crystal	space group	case	theory	remark	calculated Eg (direct) [eV]	lab value
Li3POSe3	No. 8	-	PBEsol	-	2.396	-
SrCaSn2O6	Imm2	on the lattice of SrPbSn2O6	PBEsol+D3	-	1.873	-
InGaSSe	P3m1	-1.5% biaxial strain in the (0001) plane	r²SCAN+rVV10	-	1.273	-
SrO4Br2	No. 68	constrained to the SrO4Cl2 lattice	r²SCAN+D3(BJ)	-	2.088	-
CaTl2I4	C2/m	-3.6% uniaxial strain along [010]	GW (G0W0 from r²SCAN)	-	4.403	-
CuBi2VO6	No. 12	-	HISS	doubtful: a missing or small moment may come from starting with too little spin, or none	1.607	-
In2Al2AsSb3	No. 115	-	r²SCAN+SOC	-	0.531	-
LiTiRhGe	No. 216	constrained to the LiHfRhGe lattice	DD-RSH-CAM	-	1.961	-
tetragonal HfO2	-	sheared by +5.4% between the [001] and [110] axes	TPSS	-	4.848	unstrained HfO2 (monoclinic, P21/c): smallest direct gap 5.61 eV (powder, 300 K, diffuse reflectance)
MgAl2SnO6	No. 146	(0001) plane strained biaxially by +1.5%	r2SCAN	-	3.967	-
Cu2TiSe3	No. 12	-	HISS+SOC	-	1.309	-
CdSbO2F	No. 11	(100) plane strained biaxially by +0.5%	RS-DDH	-	3.963	-